Within MACE-MPA-0 (machine-learned potential), the neutral Pt_Pd defect (site 3 of 7) in orthorhombic CuPd14Pt (No. 38) (48 atoms per supercell, pure elements as reference) is found to have a formation energy of -0.1 eV.

Within GAM, trigonal PbRaTeO6 (No. 149) (remark: doubtful) is found to have an orientationally averaged effective hole mass (harmonic average) of 7.694 m_0.

The neutral V_Mg defect in tetragonal ordered Mg0.5Zn0.5La2 (No. 123) (24-atom simulation cell) was studied in DFT (r2SCAN), where its average outward displacement of the defect's nearest neighbors equals -0.184 Å and its greatest distance moved by any host atom equals 0.184 Å.

trigonal MnTi2Te6 (No. 164) was studied in PBEsol+DMFT, where its largest long-lived d-shell local moment in the paramagnetic state equals 3.140 Bohr magnetons and its largest instantaneous d-shell moment m_inst equals 3.367 Bohr magnetons.

Within mBEEF, hexagonal HgCd2S3 (No. 186) is found to have a calculated largest gap near EF of 1.012 eV and a calculated E_LUMO − E_HOMO of 1.012 eV.

orthorhombic Au2CsP (No. 63) was studied in GAM, where its orientationally averaged effective hole mass (harmonic average) equals 0.641 m_0.

A sheet of CBiO3 was studied in DFT (PBEsol), where its calculated largest gap near EF equals 2.322 eV and its calculated E_LUMO − E_HOMO equals 2.322 eV.

tetragonal AlLiSe2(110) (No. 122) (10.3 Å slab) was studied in DFT (LDA), where its electron affinity equals 3.7 eV.

The (11-20) surface of VFeSb (P63/mmc) (8.7 Å film) was studied in DFT (PBEsol) (remark: doubtful), where its mean nearest-neighbour (NN) spacing equals 2.542 Å, its height difference between the highest and lowest nuclei in the film equals 7.456 Å and its minimum interatomic distance equals 2.486 Å.

orthorhombic AgCa2N(001) (No. 63) (4.9 Å slab) was studied in SG4, where its vacuum work function equals 2.6 eV.

monoclinic ordered Cd0.8Hg0.2S0.6Te0.4(010) (No. 8) (6.5 Å slab) was studied in SCAN+rVV10, where its electron affinity equals 4.0 eV.

Within DFT (r2SCAN), tetragonal Rh4ThB4 (No. 137) is found to have a DOS within ~0.4 eV of EF of 0.389 states/eV per atom.

CaSnZnCdO4 (Pm) was studied in MACE-MPA-0 (machine-learned potential) (remark: doubtful: the cell is unstable against strain in DFT), where its Voigt–Reuss–Hill shear modulus equals 14.29 GPa, its VRH-averaged elastic modulus E equals 40.03 GPa, its ν_VRH equals 0.401, its longitudinal sound velocity vl (polycrystalline) equals 4.155 km/s, its transverse sound velocity vt of the polycrystalline aggregate equals 1.691 km/s and its Debye temperature from elastic wave velocities equals 223.3 K.

hexagonal Al2AgPtTi2(11-20) (No. 187) (4.4 Å slab) was studied in DFT (r2SCAN), where its vacuum work function equals 4.6 eV.

Within DFT (r2SCAN), the Sn_Al defect in hexagonal Al3PdHf2 (No. 194) (1 in every 18 substituted) is found to have a lattice parameter along the a axis of 5.320 Å, a unit-cell edge length c of 8.336 Å, an average bond length at the dopant site (12 nearest neighbors) of 2.904 Å and a ΔV/V (per-atom volumes) of 1.046 %.

Within r²SCAN+rVV10, hexagonal HfBe2(11-20) (No. 191) (9.4 Å slab) is found to have a vacuum work function of 4.4 eV.

The (001) surface of HfO2 (C2/m) (8.1 Å film) was studied in WC, where its IP equals 8.1 eV.

As measured, PdSe2 (puckered pentagonal layered, Pbca) has a work function of 4.88 eV (film, 20 layers, Kelvin probe force microscopy). The (001) surface of PdSe2 (Pa-3) (12.5 Å film) was studied in DFT (LDA), where its vacuum work function equals 5.2 eV.

Within PET-OMat-S (machine-learned potential), Au substituting for In (11-fold site) in Pt2In3 (P-3m1) (1 in 18) is found to have a substitution energy of 0.4 eV.

rhombohedral GaTi6C (No. 148) was studied in PET-OMat-S (machine-learned potential), where its ΔEf equals -0.4 eV atom⁻¹.

The neutral V_Te defect (site 2 of 2) in monoclinic Sn5BaTe6 (No. 12) (36 atoms per supercell, pure elements as reference) was studied in DFT (r2SCAN) (remark: doubtful), where its formation energy equals 1.7 eV.

Within MACE-MPA-0 (machine-learned potential), Ba4ZrTa3O12 (R-3m) is found to have a volume of 15 A^3/atom.

Within hybrid DFT (HSE06), MoCoGa (I4mm) is found to have a DOS within ~0.2 eV of EF of 0.504 states/eV per atom, a near-EF spin polarization of -55.37 % and a maximum spin magnetic moment on a single atom of 1.652 Bohr magnetons.

Within HSE03, cubic TlCa3N (No. 221) is found to have a DOS within ~0.4 eV of EF of 0.577 states/eV per atom.

Within SevenNet-l3i5 (machine-learned potential), monoclinic BiCaSbO4 (No. 8) is found to have an incompressibility of 36 GPa.

Within vdW-DF3-opt2, S substituting for C (next to 4 Nb and 2 V) in Nb4VC5 (C2/m) (1 in 15) (remark: doubtful: it includes the strain energy of another functional's geometry) is found to have a substitution energy of -0.2 eV.

Within DFT (LDA), a sheet of orthorhombic SnZrS3Se (No. 31) (thickness of 2 layers) (remark: doubtful) is found to have an IP of 6.5 eV.

Within DFT (r2SCAN), a neutral Ag vacancy (site 1 of 5) in MgAg12Sn3 (P4/mmm) (32-atom cell) is found to have a DOS within ~0.4 eV of EF of 0.317 states/eV per atom.

Within LAK, a sheet of monoclinic HfTeSe4 (No. 10) (thickness of 3 layers) (remark: doubtful) is found to have an orientationally averaged effective hole mass (harmonic average) of 0.267 m_0.

The Ni_Pt defect in monoclinic Pt4Mo (No. 12) (1 in every 24 substituted) was studied in r²SCAN+rVV10, where its DOS within ~0.4 eV of EF equals 0.874 states/eV per atom.

Within DFT (r2SCAN), tetragonal Cu2PdTi2(110) (No. 129) (9.0 Å slab) is found to have a calculated Eg of 0.0 eV.

The N_S defect in orthorhombic MoSTe (No. 62) (1 in every 8 substituted) was studied in rVV10, where its substitution energy equals 1.5 eV.